{"formula": "PbSiC2", "sg": "P3m1", "case": "-1.5% isotropic strain within the (10-10) plane", "xc": "PBE", "calculated Eg (direct) [eV]": 0.751}
{"formula": "lead titanium oxide PbTiO3", "sg": "Pm-3m", "case": "lattice fixed to that of PbZrO3", "xc": "GW (G₀W₀@PBE)", "calculated Eg (direct) [eV]": 2.709}
{"formula": "β-Ti", "xc": "SCAN", "volume [Å³/atom]": 17.0, "lab value": "volume 17.68 Å³/atom (298 K, diffraction)"}
{"formula": "strontium titanium niobium oxide Sr2TiNbO6", "sg": "I4/m", "xc": "SevenNet-l3i5 (machine-learned potential)", "volume [Å³/atom]": 12.9}
{"formula": "hafnium zirconium niobium selenide HfZrNbSe6", "case": "isolated sheet, both in-plane lattice constants changed by -0.75%", "xc": "PBE", "average distance from each atom to its closest neighbor [angstrom]": 2.642, "separation of the outermost nuclei along the surface normal [angstrom]": 3.258, "minimum first-shell coordination distance d_min of Zr [angstrom]": 2.691, "d_max from Zr to its first coordination shell [angstrom]": 2.691}
{"formula": "Sn3PbS2Se2", "case": "sheet", "xc": "optB88-vdW", "remark": "doubtful", "CBM depth below vacuum [eV]": 3.30}
{"formula": "cadmium tin oxide CdSnO3", "sg": "C2/m", "case": "uniaxial strain ε = +1.2% along [010]", "xc": "PBE", "remark": "doubtful", "orientationally averaged effective hole mass (harmonic average) [m_0]": 2.734}
{"formula": "cubic Heusler Mn3Ga", "case": "lattice fixed to that of Ru3Ga", "xc": "PBEsol", "average distance from each atom to its closest neighbor [angstrom]": 2.609, "mean bond length between the Mn site and its 8 nearest neighbours [angstrom]": 2.609}
{"formula": "PbGeC2", "sg": "P-4m2", "case": "-2% uniaxial strain along [110]", "xc": "r2SCAN", "volume [Å³/atom]": 14.8}
{"formula": "B2 IrAl", "sg": "Pm-3m", "xc": "r2SCAN", "lattice parameter along the a axis [angstrom]": 2.994, "calculated density [g/cm³]": 13.56, "average distance from each atom to its closest neighbor [angstrom]": 2.593, "minimum first-shell coordination distance d_min of Ir [angstrom]": 2.593, "d_max from Ir to its first coordination shell [angstrom]": 2.593, "lab value": "a = 2.988 Å (B2, Ir-rich, nominal 49 at.% Al, ingot alloy, XRD), density 13.709 g/cm³ (X-ray)"}
{"formula": "CuAu-I ordered InGaAs2", "sg": "P-4m2", "xc": "LDA", "volume [Å³/atom]": 24.9}
{"formula": "gadolinium gallium germanide Gd2Ga2Ge5", "sg": "C2/m", "xc": "PBE+U", "maximum local spin moment [μB]": 6.930}
{"formula": "lanthanum lutetium oxide LaLuO3", "sg": "P3m1", "case": "-2.4% isotropic strain within the (0001) plane", "xc": "HSE06@PBE", "calculated Eg (direct) [eV]": 6.257, "lab value": "unstrained LaLuO3 (perovskite, Pnma): optical gap 5.6 eV"}
{"formula": "Ruddlesden–Popper KLaTiO4", "case": "P = 2.5 GPa", "xc": "PBEsol", "lattice parameter along the a axis [angstrom]": 3.796, "length of lattice vector c [angstrom]": 13.27, "calculated density [g/cm³]": 5.036, "average distance from each atom to its closest neighbor [angstrom]": 2.098, "minimum first-shell coordination distance d_min of K [angstrom]": 2.671, "d_max from K to its first coordination shell [angstrom]": 2.694, "lab value": "KLaTiO4 (P4/nmm) at ambient pressure: a = 3.842, c = 13.47 Å (298 K, X-ray powder diffraction)"}
{"formula": "LiMn2AsO6", "sg": "Cmm2", "xc": "PBE+U", "maximum local spin moment [μB]": 3.250}
{"formula": "indium aluminum nitride InAlN2", "sg": "Pmn2_1", "xc": "MACE-MPA-0 (machine-learned potential)", "remark": "without LO-TO splitting", "highest phonon wavenumber at q = 0 (without LO–TO splitting) [1/cm]": 702}
{"formula": "SnSSe", "case": "sheet", "xc": "PBE", "average distance from each atom to its closest neighbor [angstrom]": 2.646, "separation of the outermost nuclei along the surface normal [angstrom]": 3.327, "lattice parameter along the a axis [angstrom]": 3.786, "cell parameter along the b axis [angstrom]": 19.63, "mean bond length between the Sn site and its 6 nearest neighbours [angstrom]": 2.672}
{"formula": "yttrium gold aluminum selenide Y2AuAlSe5", "sg": "P3m1", "xc": "rev-vdW-DF2", "volume [Å³/atom]": 24.6}
{"formula": "NbGeSb", "sg": "P4/nmm", "xc": "PBE", "density of states within about 0.2 eV of the Fermi energy [states/eV per atom]": 0.256}
{"formula": "magnesium tin nitride MgSnN2", "sg": "P3m1", "xc": "PET-OMat-S (machine-learned potential)", "bulk modulus K [GPa]": 111}
{"formula": "high-temperature tetragonal NbPO5", "case": "starting from the P4/nmm structure", "xc": "MACE-MPA-0+D3(BJ) (machine-learned potential)", "volume [Å³/atom]": 12.5, "lab value": "NbPO5 (P4/n): volume 11.97 Å³/atom (298 K, diffraction)"}
{"formula": "In2AlSbAs2", "sg": "P3m1", "xc": "MACE-MPA-0 (machine-learned potential)", "polycrystalline shear modulus in the Voigt-Reuss-Hill approximation [GPa]": 18.97, "Young's modulus (Voigt–Reuss–Hill average) [GPa]": 50.15, "elastic stiffness constant C11 [GPa]": 77.07, "elastic stiffness constant C12 [GPa]": 33.80, "elastic stiffness constant C13 [GPa]": 28.32, "elastic stiffness constant C33 [GPa]": 87.37}
{"formula": "platinum nickel silicide PtNiSi", "sg": "F-43m", "xc": "r2SCAN", "volume [Å³/atom]": 13.9}
{"formula": "BaMnWSnO6", "sg": "F-43m", "xc": "PBEsol", "volume [Å³/atom]": 13.1}